| Formula | Space group | System | Functional | Remark | Result | observed |
|---|---|---|---|---|---|---|
| ordered Ga$_{0.625}$Sc$_{0.375}$N | P3m1 | - | evGW0@PBEsol | - | calculated E$_{g}$ (direct) 3.370 eV | - |
| Mo$_{2}$Ti$_{3}$Ge$_{3}$C$_{8}$ | P3m1 | - | PBEsol | - | ΔE$_{f}$ 0.3 eV atom⁻¹ | - |
| Ga$_{4}$Zn$_{2}$InMgBa$_{2}$ | C222 | -1.5% biaxial strain in the (001) plane | r²SCAN | - | calculated E$_{gap}$ 0.0 eV | - |
| ordered Cd$_{0.75}$Hg$_{0.25}$Te | R3m | +2.25% uniaxial strain along [1-100], other dimensions held | evGW0@r2SCAN | - | calculated E$_{gap}$ 0.9 eV | Cd0.75Hg0.25Te (alloy, F-43m): optical gap 1.15 eV (film, electrodeposited as x = 0.72, annealed at 300 C with Hg loss, optical absorption) |
| PdV | Pm-3m | - | r²SCAN | - | DOS near E$_{F}$ (about ±0.2 eV) 1.135 states/eV per atom; largest local magnetic moment (spin contribution) 2.222 μB | - |
| inverse spinel Cd2SnO4 | Imma | - | r2SCAN+D3(BJ)-ATM | - | ΔE$_{f}$ -1.5 eV atom⁻¹ | - |
| Nb$_{5}$Ti | P$\bar{6}$m2 | - | PBEsol | - | volume 18 Å³ per atom | - |
| AuGdF$_{6}$ | R$\bar{3}$ | - | SevenNet-l3i5 (machine-learned potential) | doubtful: it relaxed to a cell whose proportions differ from the given one's by over 8% | minimum optical phonon frequency ω$_{min}$ at the Γ point (imaginary modes negative) -168.2 cm-1 | - |
| RuAl2 | Fddd | -2% biaxial strain in the (001) plane | N12-SX | - | calculated E$_{gap}$ 0.6 eV | unstrained RuAl2 (Fddd): band gap 0.3 eV (polycrystal, 95% dense, Arrhenius fit of resistivity above 500 K) |
| ordered In$_{0.5}$Al$_{0.5}$Sb | P$\bar{4}$m2 | at 3 GPa | LAK | - | calculated E$_{g}$ (direct) 1.200 eV | - |
| NbRb$_{2}$SeCl$_{5}$ | I4mm | - | PET-MAD-S 1.6 (machine-learned potential) | - | minimum optical phonon frequency ω$_{min}$ at the Γ point (imaginary modes negative) 26.49 cm-1 | - |
| YLa$_{5}$O$_{9}$ | P31m | - | PBEsol | - | ΔE$_{f}$ -3.5 eV atom⁻¹ | - |